Formula & Symmetry & System & experimental value & Functional & Remark & Result \\
\hline
Al$_{2}$NP & No. 160 & neutral P$_{\mathrm{Al}}$ (3-fold site), 28-atom cell, from the pure elements & - & MACE-MPA-0 (machine-learned potential) & - & formation enthalpy 3.04 eV \\
LuNi$_{2}$B$_{2}$C (lutetium nickel borocarbide) & No. 139 & - & - & DFT (PBEsol) & - & average volume per atom 10.3 Å^3/atom \\
SnSSe & No. 8 & 2D form, 2 layers & - & r2SCAN+D3(BJ) & - & calculated minimum direct band gap 1.133 eV \\
B33 ZrNi & Cmcm & (001) surface, 10.2 Å film & - & DFT-LDA & - & density of states within about 0.2 eV of the Fermi energy 0.890 states/eV per atom \\
Mg3Zn5O8 & Pm & Ga substituting for Zn (site 5 of 5), 10% Ga & - & DFT-LDA & - & a-axis lattice constant 5.565 angstrom; cell parameter along the b axis 3.222 angstrom; lattice parameter c 10.26 angstrom; ⟨d⟩ from the doped site to its 4 NNs 1.877 angstrom; lattice volume change on a per-atom basis 0.918 % \\
beta-InGaO$_{3}$ & - & - & InGaO3 (P63/mmc): volume = 11.42 Å³/atom (diffraction) & SevenNet-l3i5 (machine-learned potential) & - & average volume per atom 12.9 Å^3/atom \\
BN & P-6m2 & sheet, 3 layers & BN (P-6m2): optical gap = 5.83 eV (film, 1 layer, UV-vis absorption) & r2SCAN+rVV10 & - & calculated bandgap 5.00 eV \\
Ni2GeSi & - & (100) film, about 9 Å thick, with Pd for the outermost Ge & - & PBE+rVV10L & - & density of states within about 0.2 eV of the Fermi energy 0.500 states/eV per atom \\
TaWMoSi$_{6}$ & No. 42 & - & - & r2SCAN meta-GGA & - & a-axis lattice constant 4.571 angstrom; cell parameter along the b axis 7.912 angstrom; lattice parameter c 13.70 angstrom \\
HfWN2 & P-6m2 & - & - & SevenNet-l3i5 (machine-learned potential) & doubtful: it relaxed to a cell whose proportions differ from the given one's by over 8% & bulk modulus 361 GPa \\
Ti$_{2}$Sn$_{3}$S$_{10}$ & No. 12 & - & - & MACE-MPA-0+D3(BJ) (machine-learned potential) & - & bulk modulus 48 GPa \\
AgCoAl & I4mm & (100) surface, 8.7 Å film & - & DFT (PBEsol) & - & work function φ 4.19 eV \\
InGa5P2As4 & P3m1 & Zn substituting for Ga (site 5 of 5), 1 in 15 & - & PET-OMat-S (machine-learned potential) & - & substitution energy 0.42 eV \\
ZrNiGeSi & No. 6 & - & - & DFT (PBEsol) & - & density of states within about 0.4 eV of the Fermi energy 0.527 states/eV per atom \\
B4 magnesium selenide & - & - & MgSe (zincblende, F-43m): band gap = 4.0 eV & DFT-LDA & - & calculated bandgap 2.41 eV \\
AgBiS(010) surface & No. 62 & 6.6 Å film & - & DFT (PBE) & - & IP 4.82 eV \\
HfTi$_{2}$(100) surface & No. 12 & 4.8 Å film & - & BLYP & doubtful: it includes the strain energy of another functional's geometry & E$_{surf}$ 1.35 J/m² \\
LaHg & P4/mmm & Cd substituting for Hg, under +3% of biaxial strain in the (001) plane, 6.25% Cd & - & DFT (PBEsol) & - & density of states within about 0.4 eV of the Fermi energy 1.142 states/eV per atom \\
InAl$_{2}$SbAs$_{2}$(100) surface & No. 44 & 6.3 Å film & - & HSE06 hybrid DFT & - & calculated bandgap 0.72 eV \\
MgCoNi$_{2}$C & No. 123 & - & - & DFT (PBEsol) & - & calculated bandgap 0.00 eV \\
NbWS$_{4}$ & No. 51 & 2D form, 2 layers & - & PBE+D3(BJ) & - & energy of cleavage 0.59 J/m² \\
CdI2-type tin diselenide & - & - & a = 3.83 Å (CdI2-type layered, single crystal, HRTEM) & PBE+D3(BJ) & - & a-axis lattice constant 3.847 angstrom; lattice parameter c 5.976 angstrom \\
Fe$_{2}$CoNi & No. 123 & - & - & DFT-LDA & - & lowest ω$_{opt}$(Γ) (< 0 if imaginary) 163.0 cm-1 \\
La4P3N & Pm-3m & - & - & PET-OMAD-S (machine-learned potential) & - & bulk modulus 86 GPa \\
ordered Ga$_{1.5}$Al$_{0.5}$O$_{3}$ & No. 146 & Zn$_{\mathrm{Ga}}$ (site 1 of 3), 1 in 12 & Ga1.5Al0.5O3 (alloy, monoclinic beta, C2/m): band gap = 5.15 eV (film, XPS energy loss onset) & DFT (PBE) & - & calculated largest energy gap near the Fermi level 2.899 eV; calculated highest occupied to lowest unoccupied eigenvalue gap 0.000 eV \\
TiWAlC & No. 164 & - & - & DFT-LDA & - & density of states within about 0.4 eV of the Fermi energy 0.369 states/eV per atom \\
ordered W$_{0.5}$Mo$_{0.5}$SeTe & No. 187 & As$_{\mathrm{Se}}$, 1 in 8 & - & vdW-DF-cx & doubtful: it includes the strain energy of another functional's geometry & substitution energy 1.23 eV \\
Co$_{4}$AlFe$_{3}$ & No. 229 & - & - & EAM (force field) & - & enthalpy of mixing ΔH$_{mix}$ from the Pm$\bar{3}$m end members CoFe and CoAl -64.09 meV per atom \\
CdZnSe2 & R3m & (11-20) surface, 4.1 Å film & - & PET-OMAD-S+D3(BJ) (machine-learned potential) & - & E$_{surf}$ 0.50 J/m² \\
ordered Si$_{0.5}$Ge$_{0.5}$O$_{2}$(110) surface & No. 20 & 15.0 Å film & - & DFT (PBE) & - & calculated minimum direct band gap 4.079 eV \\
CuInSn$_{2}$P$_{4}$ & No. 82 & neutral Va$_{\mathrm{Sn}}$ (site 1 of 2), 32-atom cell & - & DFT (PBEsol) & - & average outward displacement of the defect's nearest neighbors -0.287 angstrom; maximum host-atom displacement 0.294 angstrom \\
1T-tin disulfide & - & 2D form, 4 layers & - & PBE+D3(BJ) & - & energy of cleavage 0.34 J/m² \\